DFT results

Compound  Space group  Case  experimental value  Theory  V/N [Å3/atom]
MnWCoNi  Fmmm  (001) plane strained biaxially by +0.75%  -  PET-OMAD-S (machine-learned potential)  12
Li$_2$MnCoAs$_2$  P$\bar{4}$m2  (001) plane strained biaxially by -2.4%  -  DFT-PBE  15
V$_3$Al$_2$N  P4$_1$32  -  -  DFT-PBEsol  12
K$_2$S  P6$_3$/mmc  -  K2S (Fm-3m): volume 33.65 Å³/atom (diffraction)  PW91  30
HfCoCuAl  Pmm2  -  -  DFT-PBEsol  14
cubic ReO3  Pm-3m  at 5 GPa  ReO3 (Pm-3m) at ambient pressure: volume 13.02 Å³/atom (diffraction)  DFT-PBEsol  13
Cs$_2$AgYF$_6$  Fm$\bar{3}$m  -  -  SevenNet-l3i5 (machine-learned potential)  21
Sc2GaN3  P-3m1  -2.25% biaxial strain in the (0001) plane  -  vdW-DF-C09  10